Q: What does PET-OMat-S (machine-learned potential) give for Ga4AlNP4 (R3m)?
A: The shear modulus (Hill average) is 46.82 GPa, the Young's modulus (Hill average) is 118.6 GPa, the elastic constant C11 is 146.2 GPa, the elastic constant C12 is 60.28 GPa, the elastic constant C13 is 39.70 GPa and the elastic constant C33 is 190.1 GPa.

Q: What does DFT (PBE) give for MgGa2P2 (P63/mmc) (remark: without LO-TO splitting)?
A: The highest zone-center phonon frequency is 309 cm⁻¹.

Task: estimate the hybrid DFT (HSE06) result for cubic perovskite SrCoO3 (Pm-3m) (-1.6% biaxial strain parallel to (001)).
Answer: net magnetic moment 0.41 μB per atom
Experimentally, SrCoO3 (Pm-3m) has a net moment of 0.5 μB/atom (on a bulk sample).

Task: estimate the DFT (PBE) result for B2 RbI.
Answer: mean electron effective mass 0.29 electron masses
As measured, RbI (Fm-3m) has an electron mass of 0.72 m_e (polaron mass, cyclotron resonance).